DFT results

Experiment gives undoped Al4C3 (R-3m) a band gap of 2.0 eV (approximate value). HSE predicts that a bromine substitutional on carbon (BrC) (5-fold site) in rhombohedral aluminium carbide (site fraction 1/27) has a calculated largest energy gap near the Fermi level of 2.222 eV and a calculated energy of the lowest unoccupied state relative to the highest occupied state of 0.000 eV.

HSE gives monoclinic Ag2TeS (No. 7) a calculated largest energy gap near the Fermi level of 0.910 eV and a calculated energy of the lowest unoccupied state relative to the highest occupied state of 0.910 eV.

HSE gives neutral copper in an interstitial position (Cu_i) in hexagonal GaCoLa3S7 (No. 173) (24-atom host supercell) a calculated largest energy gap near the Fermi level of 1.690 eV, a calculated energy of the lowest unoccupied state relative to the highest occupied state of 1.690 eV, a net spin magnetization integrated over the cell of 5 Bohr magnetons and a maximum local spin moment of 2.582 Bohr magnetons.

HISS predicts that triclinic Hg5CdSeTe5 (No. 1) has a calculated largest energy gap near the Fermi level of 0.339 eV and a calculated energy of the lowest unoccupied state relative to the highest occupied state of 0.339 eV.

GGA-PBEsol predicts that rhombohedral AlInZn3Se6 (No. 146) has a calculated largest energy gap near the Fermi level of 1.277 eV and a calculated energy of the lowest unoccupied state relative to the highest occupied state of 1.277 eV.

HSEsol gives a niobium substitutional on germanium (NbGe) in orthorhombic Fr2GeP2 (No. 72) (dopant: Nb, 10%) (remark: doubtful: the cell isn't fully relaxed) a calculated largest energy gap near the Fermi level of 0.953 eV, a calculated energy of the lowest unoccupied state relative to the highest occupied state of 0.953 eV, a net spin magnetization integrated over the cell of 1 Bohr magnetons and a maximum local spin moment of 0.530 Bohr magnetons.

As measured, undoped V2O5 (orthorhombic Pmmn) has an optical gap of 2.11 eV (powder, 300 K, UV-vis diffuse reflectance). optB88-vdW predicts that a tantalum substitutional on vanadium (Ta_V) in shcherbinaite (vanadia) (site fraction 1/8) has a calculated largest energy gap near the Fermi level of 1.626 eV and a calculated energy of the lowest unoccupied state relative to the highest occupied state of 1.626 eV.

In experiments on undoped AgAlS2 (chalcopyrite, I-42d), the band gap is 3.13 eV. HSE predicts that a neutral vacancy on the aluminum sublattice (VAl) in chalcopyrite silver aluminum disulfide (40-atom host supercell) (remark: doubtful) has a calculated largest energy gap near the Fermi level of 2.402 eV, a net spin magnetization integrated over the cell of 3 Bohr magnetons and a maximum local spin moment of 0.335 Bohr magnetons.

DFT-LDA predicts that a neutral gallium antisite on the antimony site (GaSb) (site 3 of 5) in orthorhombic Al3Ga5Sb8 (No. 38) (32-atom host supercell) has a calculated largest energy gap near the Fermi level of 0.333 eV and a calculated energy of the lowest unoccupied state relative to the highest occupied state of 0.000 eV.

r2SCAN+rVV10 predicts that Ga substituting for Tl in Tl2Pt2O7 (Fd-3m) (1 in 8) has a calculated largest energy gap near the Fermi level of 1.148 eV and a calculated energy of the lowest unoccupied state relative to the highest occupied state of 1.148 eV.

In the lab, Ga0.75Al0.25As (alloy, F-43m) shows a band gap of 1.81 eV (film, 300 K, direct, reflectivity). GGA-PBEsol predicts that orthorhombic AlGa3As4 (No. 25) has a calculated largest energy gap near the Fermi level of 0.723 eV and a calculated energy of the lowest unoccupied state relative to the highest occupied state of 0.723 eV.

DD-r2SCANH gives a neutral I vacancy (next to 6 Sr) in SrCaNI (P-6m2) (32-atom cell) a calculated largest energy gap near the Fermi level of 1.403 eV and a calculated energy of the lowest unoccupied state relative to the highest occupied state of 0.000 eV.

HSE predicts that monoclinic HgCd2Mg3S6 (No. 8) has a calculated largest energy gap near the Fermi level of 2.531 eV and a calculated energy of the lowest unoccupied state relative to the highest occupied state of 2.531 eV.

HSE predicts that a Rb substitutional on K in KTe3O6F (R-3) (site fraction 1/4) has a calculated largest energy gap near the Fermi level of 4.535 eV and a calculated energy of the lowest unoccupied state relative to the highest occupied state of 4.535 eV.

HSE predicts that a phosphorus substitutional on oxygen (PO) (site 5 of 7) in monoclinic Mo2Zn3O9 (No. 11) (site fraction 1/36) has a calculated largest energy gap near the Fermi level of 1.668 eV, a calculated energy of the lowest unoccupied state relative to the highest occupied state of 1.668 eV, a net spin magnetization integrated over the cell of 1 Bohr magnetons and a maximum local spin moment of 0.430 Bohr magnetons.

r2SCAN+D3(BJ) gives Sb substituting for S (10-fold site) in Sr2Bi2O2S3 (C2/m) (1 in 9) a calculated largest energy gap near the Fermi level of 1.170 eV and a calculated energy of the lowest unoccupied state relative to the highest occupied state of 0.000 eV.

EV93 predicts that a neutral vacancy on the tellurium sublattice (VTe) in rhombohedral Mg2STe (No. 160) (64-atom host supercell) has a calculated largest energy gap near the Fermi level of 2.033 eV and a calculated energy of the lowest unoccupied state relative to the highest occupied state of 2.033 eV.

HSEsol predicts that a chlorine substitutional on sulfur (ClS) (next to 2 Hf and 1 Zr) in a sheet of TiZrHfS6 (dopant: Cl, 5.56%) (remark: doubtful: the k-mesh, or the interpolation on it, may be too coarse) has a calculated largest energy gap near the Fermi level of 0.880 eV.

HSE predicts that a lead substitutional on germanium (PbGe) in tetragonal Sc2GeSe4 (No. 141) (site fraction 1/4) has a calculated largest energy gap near the Fermi level of 1.317 eV and a calculated energy of the lowest unoccupied state relative to the highest occupied state of 1.317 eV.

HSE predicts that S substituting for Cl in FrCdCl3 (P63/mmc) (1 in 18) has a calculated largest energy gap near the Fermi level of 2.476 eV, a calculated energy of the lowest unoccupied state relative to the highest occupied state of 1.937 eV, a net spin magnetization integrated over the cell of 1 Bohr magnetons and a maximum local spin moment of 0.535 Bohr magnetons.

DD-r2SCANH gives a nitrogen substitutional on oxygen (NO) (site 2 of 3) in monoclinic TaRbP2O8 (No. 12) (site fraction 1/24) a calculated largest energy gap near the Fermi level of 5.056 eV, a calculated energy of the lowest unoccupied state relative to the highest occupied state of 5.056 eV, a net spin magnetization integrated over the cell of 1 Bohr magnetons and a maximum local spin moment of 0.564 Bohr magnetons.

HSE gives Sb substituting for Ge in BeHgGeSe4 (I-4) (1 in 5) (remark: doubtful: a hybrid seldom loses a moment, so this one has probably kept a false state from its start) a calculated largest energy gap near the Fermi level of 1.273 eV, a calculated energy of the lowest unoccupied state relative to the highest occupied state of 0.000 eV, a net spin magnetization integrated over the cell of 0.000 Bohr magnetons and a maximum local spin moment of 0.000 Bohr magnetons.

r²SCAN predicts that a chlorine substitutional on oxygen (ClO) in rhombohedral RuLaBa2O6 (No. 148) (site fraction 1/18) (remark: not the ground state) has a calculated largest energy gap near the Fermi level of 0.727 eV and a calculated energy of the lowest unoccupied state relative to the highest occupied state of 0.000 eV.

In experiments on undoped BN (h-BN, P63/mmc), the band gap is 6.1 eV. DSH gives a gallium substitutional on boron (GaB) in hexagonal boron nitride (dopant: Ga, 5.56%) a calculated largest energy gap near the Fermi level of 6.032 eV and a calculated energy of the lowest unoccupied state relative to the highest occupied state of 6.032 eV.

r2SCAN50 gives Ba2SH2 (P-3m1) a calculated largest energy gap near the Fermi level of 5.391 eV and a calculated energy of the lowest unoccupied state relative to the highest occupied state of 5.391 eV.

HSE gives a neutral phosphorus interstitial (P_i) in monoclinic Ba2P7Br (No. 11) (40-atom host supercell) a calculated largest energy gap near the Fermi level of 1.491 eV and a calculated energy of the lowest unoccupied state relative to the highest occupied state of 0.000 eV.

HSE predicts that a silver substitutional on copper (AgCu) (site 2 of 2) in tetragonal Ga3Cu3SiSe8 (No. 81) (site fraction 1/6) has a calculated largest energy gap near the Fermi level of 1.978 eV and a calculated energy of the lowest unoccupied state relative to the highest occupied state of 1.978 eV.

GGA-PBEsol predicts that a sulfur substitutional on iodine (SI) in orthorhombic RbH2SeI (No. 51) (site fraction 1/8) has a calculated largest energy gap near the Fermi level of 2.933 eV and a calculated energy of the lowest unoccupied state relative to the highest occupied state of 0.118 eV.

HSE predicts that a gallium substitutional on germanium (GaGe) in wurtz-stannite CdLi2GeO4 (site fraction 1/4) has a calculated largest energy gap near the Fermi level of 2.542 eV, a calculated energy of the lowest unoccupied state relative to the highest occupied state of 1.342 eV, a net spin magnetization integrated over the cell of 1 Bohr magnetons and a maximum local spin moment of 0.516 Bohr magnetons.

Measurements on AgGaS2 (Pna21) find a band gap of 2.7 eV (nanostructure, 295 K, optical absorption). optB88-vdW predicts that an antimony substitutional on sulfur (SbS) (site 2 of 2) in orthorhombic AGS (site fraction 1/16) (remark: doubtful) has a calculated largest energy gap near the Fermi level of 0.412 eV.

PBE0 gives tetragonal K3H2F (No. 139) a calculated largest energy gap near the Fermi level of 5.852 eV and a calculated energy of the lowest unoccupied state relative to the highest occupied state of 5.852 eV.

DD-PBE0 predicts that rhombohedral strontium hexafluorogermanate (No. 148) has a calculated largest energy gap near the Fermi level of 12.81 eV and a calculated energy of the lowest unoccupied state relative to the highest occupied state of 12.81 eV.